crystal & space group & system & theory & remark & result & measured \\
\hline
tetragonal Mn3Ba2As2O2 & I-4m2, tetragonal & ε_[110] = -2%, uniaxial & PBEsol & doubtful & DOS spin polarization near EF -45.06 % & - \\
wurtzite CuCl & P63mc & +1.6% uniaxial strain along [1-100] & PET-OMAD-S+D3(BJ) (machine-learned potential) & - & wavenumber of the lowest-lying optical phonon at the Brillouin zone centre (negative if imaginary) 21.38 cm^-1 & - \\
AgIn & P-6m2 & +2.25% uniaxial strain along [11-20], other dimensions held & PET-MAD-S 1.6 (machine-learned potential) & - & E_strain 2.095 meV/atom; longitudinal stress in uniaxial tension (+) or compression (−) 1.405 GPa & - \\
cadmoselite (CdSe) & - & ε_[0001] = -1.5%, uniaxial & HSE06@PBE & - & computed electronic band gap 1.5 eV & unstrained CdSe (P63mc): band gap 1.7 eV (bulk) \\
CsKBrI & P4mm & - & GW (G0W0 from PBE) & - & computed lowest direct band-gap energy E_dir 6.213 eV & - \\
Ga6N5P & Cm & - & PBE & - & lattice parameter a 12.34 angstrom; b-axis lattice constant 3.331 angstrom; c-axis length 7.940 angstrom; calculated density 5.491 g/cc; average nearest-neighbor distance ⟨dNN⟩ 2.005 angstrom; lattice angle β of the conventional cell 105.7 deg & - \\
trigonal NbYTe2 & P-3m1, trigonal & - & PBE & - & computed electronic band gap 0.0 eV & - \\
GaAlPSb & I-4m2 & - & PBEsol & - & hole conductivity effective mass (directional harmonic mean) 0.140 m_e; polycrystalline shear modulus in the Voigt-Reuss-Hill approximation 37.38 GPa; VRH Young's modulus 94.34 GPa; highest phonon frequency at q = 0 for the cell used in the calculation 381.3 cm^-1; total-energy difference E − E(ordered Pmm2) -0.400 meV/atom; Poisson's ratio (Voigt–Reuss–Hill average) 0.262 & - \\
L12 TiCo3 & Pm-3m & - & PET-OMat-S (machine-learned potential) & without LO-TO splitting & highest-frequency Γ mode without LO–TO splitting 289 cm^-1 & - \\
CdZnO2 & P3m1 & - & PET-OMat-S+D3(BJ) (machine-learned potential) & - & volume per atom 14 Å³/atom & - \\
monoclinic ordered Sn0.5Ge0.5S & P2_1/m, monoclinic & in the unit cell of SnGeSe2 & HSE06@PBE & - & computed electronic band gap 1.9 eV & - \\
orthorhombic Zn3Mg2SeTe4 & Imm2, orthorhombic & - & PET-MAD-S 1.6 (machine-learned potential) & - & formation energy -0.8 eV per atom & - \\
tetragonal GaLaBaO4 & I4mm, tetragonal & uniaxial strain ∥ [001]: +3%, transverse dimensions constant & PBE & - & average nearest-neighbor distance ⟨dNN⟩ 2.154 angstrom & - \\
trigonal ordered Mg0.5Cd0.5Te & P3m1, trigonal & under 8 GPa & PBEsol & without LO-TO splitting & highest-frequency Γ mode without LO–TO splitting 308 cm^-1 & - \\
SnGe & Cm & - & PBE+SOC & - & computed electronic band gap 0.0 eV & - \\
LiNi5F12 & Cmmm & - & r2SCAN & - & magnetization M 0.6 μ_B/atom & - \\
tetragonal Pb2F2ClBr & P4mm, tetragonal & ε_[100] = +1.5%, uniaxial & PET-MAD-S 1.6 (machine-learned potential) & - & volume per atom 22 Å³/atom & - \\
monoclinic ordered Sc0.25Al0.75N & Cm, monoclinic & - & LDA & - & computed lowest direct band-gap energy E_dir 3.812 eV & - \\
LiHNb2O6 & R3 & - & PET-OMAD-S (machine-learned potential) & - & volume per atom 10 Å³/atom & - \\
tetragonal ordered Sn0.1Si0.4Ge0.5 & I-4, tetragonal & ε_[001] = +1.6%, uniaxial & HSE06@PBE & - & computed lowest direct band-gap energy E_dir 1.642 eV & - \\
NbWO4 & Cmmm & -2.4% biaxial strain in the (001) plane & PBE & - & density of states N(E) averaged over approximately EF ± 0.2 eV 0.510 states/eV per atom; E_strain 21.08 meV/atom; direction-averaged in-plane stress σip (positive for tension) -11.72 GPa & - \\
CuCrS2 & R3m & +1% biaxial strain in the (0001) plane & HSE06 & - & computed electronic band gap 1.1 eV & CuCrS2 (R3m): band gap 0.83 eV (nanostructure, UV-vis-NIR absorption) \\
PtPdNi2Ge4 & Pm & -2% biaxial strain in the (001) plane & TPSS & doubtful: the average over energy may be far from the value at the Fermi level itself, and can even change the other way & density of states N(E) averaged over approximately EF ± 0.2 eV 0.328 states/eV per atom & - \\
monoclinic SnSi5Ge6 & C2, monoclinic & +2% isotropic strain within the (010) plane & PBE & - & volume per atom 24 Å³/atom & - \\